Simulation summary

chalcopyrite zinc tin phosphide (I-42d, No. 122) | HSEsol (remark: the highest of several in any direction) | wavenumber of the LO mode at the zone centre: 374 cm^-1
perovskite RbMnF3 (Pm-3m) | LDA | unit cell dimension a: 4.123 Å; vs measured: a = 4.25 Å
half-Heusler HfCoSb (F-43m, No. 216) | HSEsol | calculated electronic band gap: 1.53 eV
BiTeI (P3m1), on the r2SCAN+rVV10 structure | DD-RSH-CAM with spin-orbit coupling | calculated electronic band gap: 0.61 eV; vs measured: band gap = 0.38 eV
Sc3CrO6 (R-3) | vdW-DF2 | total magnetic moment per atom: 0.30 μB per atom
hercynite (iron(II) aluminate) | BEEF-vdW | unit cell dimension a: 8.233 Å; vs measured: a = 8.12 Å (H1_1 (spinel type), diffraction)
perovskite sodium manganese trifluoride | optB86b-vdW | polycrystalline shear modulus G: 26.2 GPa | aggregate Young's modulus: 69.3 GPa | aggregate Poisson's ratio: 0.321 | C11: 118 GPa | C12: 44.8 GPa | C13: 54.0 GPa
GdRh2Si2 (I4/mmm, No. 139) | revPBE | spin moment per Gd atom: 7.02 Bohr magnetons